Experiment gives unstrained HfSe2 (P-3m1) a band gap of 1.13 eV. At the MN12-SX level, CdI2-type HfSe₂ (under uniaxial strain of +1.5% in the [0001] direction) shows a calculated band gap of 1.32 eV.
According to LMBJ, SnZrO3 (space group Amm2) has a calculated band gap of 2.97 eV.
At the hybrid DFT (HSE06) level, ZrSnPt₃Se₁₀ (space group P3m1) shows a calculated band gap of 0.00 eV.
At the MS-B86bl level, ZnPbTeO₆ (space group P312) shows a calculated band gap of 0.00 eV.
According to PBEsol+DMFT, InCdTiCl₆ (space group P312) has a calculated band gap of 0.89 eV.
According to M06-SX, Mg₂V₂O₇ (space group P-1) has a calculated band gap of 5.23 eV.
According to hybrid DFT (HSE06), Pt2Al (space group Pmma) has a calculated band gap of 0.00 eV.
According to hybrid DFT (HSE06), MgPb4S5 (space group R-3m) has a calculated band gap of 0.77 eV.
Measurements on IrSe2 (Pnma) find a band gap of 1.0 eV (powder, 300 K, optical absorption). At the DFT-LDA level, IrSe₂ (space group R-3m) shows a calculated band gap of 0.00 eV.
At the HISS level, C₁₃H₁₀N₄O₅ (space group C2) (at 1.5 GPa) shows a calculated band gap of 3.10 eV.
Experimentally, SiO2 (amorphous, fused silica) has a band gap of 9.0 eV (298 K). According to DFT (PBEsol), SiO2 (space group I4/m) has a calculated band gap of 6.23 eV.
According to DFT (r2SCAN), HfCo4Ge6 (space group I-42m) (+0.5% uniaxial strain along [110]) has a calculated band gap of 0.00 eV.
At the optPBE-vdW level, RePd5 (space group Cmmm) (+1.2% biaxial strain in the (001) plane) shows a calculated band gap of 0.00 eV.
According to WC, Co₂Pt₃Pd₂ (space group C2/m) (without spin polarization) has a calculated band gap of 0.00 eV.
At the DFT-LDA level, CaNb₂In₄ (space group I4/mmm) shows a calculated band gap of 0.00 eV.
According to hybrid DFT (HSE06), Zr₄Pt₄SnGeSi₂ (space group Pm) (under uniaxial strain of -1.2% in the [001] direction) has a calculated band gap of 1.50 eV.
At the QSGW level, Ca₅Se₄Te (space group I4/m) shows a calculated band gap of 3.98 eV.
At the hybrid DFT (HSE06) level, GaAlN₂ (space group C2/m) shows a calculated band gap of 1.37 eV.
According to DFT (PBEsol), W₂AuSe₄ (space group Fd-3m) has a calculated band gap of 0.00 eV.
According to vdW-DF-cx, C6H6S6 (space group P21/c) (at 6 GPa) has a calculated band gap of 2.09 eV.
According to PBE0-1/3, Na₃Mn₂BiO₆ (space group C2/m) (at 15 GPa) has a calculated band gap of 3.75 eV.
At the DFT (r2SCAN) level, RhZn₂Ga (space group P2₁/m) (+1% (001) biaxial strain) shows a calculated band gap of 0.00 eV.
As measured, GaSe (P63mc) has a band gap of 2.3 eV (film, 3 layers, 77 K, scanning tunnelling spectroscopy). At the HSE06+D3 level, 4H-GaSe (under uniaxial strain of +2.4% in the [1-100] direction) shows a calculated band gap of 1.66 eV.
At the TASK level, K2NaYCl6 (space group R-3) (+1.5% biaxial strain in the (0001) plane) shows a calculated band gap of 6.99 eV.